* orthorhombic ZrNbCrN3 (No. 44): SevenNet-0 (machine-learned potential) compression modulus 282 GPa
* trigonal Cd2SSe (No. 156): MACE-MPA-0 (machine-learned potential) compression modulus 44 GPa
* cubic Pr3ZnC (No. 221): SevenNet-l3i5 (machine-learned potential) compression modulus 73 GPa
* W: GGA-PBEsol compression modulus 326 GPa [experimental value: bulk modulus 310 GPa (soft)]
* monoclinic Ta2Nb3N5 (No. 8): PET-MAD-S 1.6 (machine-learned potential) compression modulus 280 GPa
* hexagonal NbP (No. 187): optB88-vdW compression modulus 180 GPa [experimental value: NbP (I41md): bulk modulus 207 GPa (synchrotron XRD in a diamond anvil cell)]
* trigonal B3N2Sb (No. 157): rev-vdW-DF2 compression modulus 39 GPa
* Sn2PbSi (P-4m2): BLYP compression modulus 31 GPa